First-principles data

When GaTe (P63/mmc) is measured, the smallest direct gap is 1.45 eV (film, optical transmission). With r2SCAN+D4, we obtain for GaTe in Fmm2 (on the lattice of AlTe) a calculated Eg^dir of 1.309 eV.
Calculations on ZrSi4C2Ge3 in Imm2 with MACE-MPA-0 (machine-learned potential) yield an isotropic shear modulus μ (Hill approximation) of 21.71 GPa, an isotropic Young's modulus in the Voigt–Reuss–Hill (VRH) scheme of 59.76 GPa, a ν (Hill average) of 0.376, a polycrystalline longitudinal elastic wave velocity vl of 5.011 km/s, a transverse sound velocity vt of the polycrystalline aggregate of 2.233 km/s and a ΘD (elastic) of 291.8 K.
Calculations on Cd2Pb2STe3 in #156 with PBEsol (remark: doubtful) yield a mean clamped-ion dielectric constant of 8.860 and a static refractive index n(0) averaged over directions of 2.977.
With r2SCAN, we obtain for Sc5InN6 in P2/m an average electron effective mass of 0.32 m_0.
With vdW-DF, we obtain for Ag2Cu3Al2 in #12 an average volume per atom of 15 Å³ per atom.
With PBEsol, we obtain for ScAgSe2 in #156 a bulk modulus K of 68 GPa.
With PET-MAD-S 1.6+D3(BJ) (machine-learned potential), we obtain for Au2BrI in #113 (-1% uniaxial strain along [110]) a strain energy of 0.176 meV/atom and a stress along the uniaxial loading direction (positive for tension) of -0.197 GPa.
With r2SCAN, we obtain for ScAgSn2 in #123 a ρλ along the c-axis of 11.22 10⁻¹⁶ Ω m².
With PBEsol, we obtain for MnCo2InGa2 in #139 a formation energy of -0.1 eV atom⁻¹.
Calculations on Pb3SiGe4 in Amm2 with r2SCAN yield an average volume per atom of 29 Å³ per atom.
With r2SCAN, we obtain for CsLuRuH6 in F-43m a formation energy of -0.2 eV atom⁻¹.
When Rh (fcc, Fm-3m) at ambient pressure is measured, the resistivity is 4.51 μΩ cm (293 K). Calculations on hcp Rh (at 4 GPa) with PBEsol yield a resistivity ρ at 300 K of 7 micro-ohm cm.